Within Tersoff (force field), ordered Ge$_{0.3}$Si$_{0.7}$ (space group Cm) is found to have a θ$_{D}$^el of 487.0 K.
hcp Mg (space group P6$_{3}$/mmc) (relaxed from hcp) was studied in DFT (PBEsol), where its θ$_{D}$^el equals 394.9 K. Experiment gives it a Debye temperature of 330 K (hcp, 298 K, calorimetric).
the copper manganese oxide CuMnO$_{2}$ (space group P4/mmm) was studied in CHGNet 0.3.0 (machine-learned potential), where its θ$_{D}$^el equals 383.9 K.
Within AM05, rocksalt NaBr is found to have a θ$_{D}$^el of 208.7 K. When it is measured, the Debye temperature is 225 K (from elastic constants at 4.2 K).
ordered AlAs$_{0.75}$Sb$_{0.25}$ (space group Amm2) was studied in PET-MAD-S 1.6+D3(BJ) (machine-learned potential), where its θ$_{D}$^el equals 347.3 K.
ordered AlAs$_{0.5}$Sb$_{0.5}$ (space group P3m1) was studied in r2SCAN meta-GGA, where its θ$_{D}$^el equals 337.5 K.
ordered Sn$_{0.5}$Ge$_{0.25}$Si$_{0.25}$ (space group Pm) was studied in MACE-MPA-0 (machine-learned potential), where its θ$_{D}$^el equals 219.7 K.
Within MACE-MPA-0 (machine-learned potential), AgMnF3 (space group Pm-3m) (remark: not the ground state) is found to have a θ$_{D}$^el of 276.0 K.
Na2CoGaO4 (space group C2/m) was studied in DFT (PBEsol), where its θ$_{D}$^el equals 638.3 K.
Within DFT (PBE), the tungsten tantalum carbide WTaC$_{2}$ (space group P4/mmm) (lattice parameters set to NbTaC$_{2}$ values) is found to have a θ$_{D}$^el of 529.1 K.
Within r2SCAN+D3(BJ), wurtzite GaN (space group P63mc) is found to have a θ$_{D}$^el of 638.7 K. Experiment gives it a Debye temperature of 600 K (wurtzite).
Within r2SCAN meta-GGA, Ca$_{3}$SiS (space group Imma) is found to have a θ$_{D}$^el of 318.4 K.
Within SevenNet-l3i5+D3(BJ) (machine-learned potential), CSiO$_{4}$ (space group C222$_{1}$) is found to have a θ$_{D}$^el of 683.1 K.
Within DFT (PBE), B1 ScSe is found to have a θ$_{D}$^el of 337.9 K.
the lithium indium telluride LiInTe$_{2}$ (space group Imma) was studied in DFT (PBEsol), where its θ$_{D}$^el equals 179.9 K.
the platinum cadmium sulfide PtCdS$_{2}$ (space group P4/mmm) was studied in DFT (PBE), where its θ$_{D}$^el equals 265.9 K.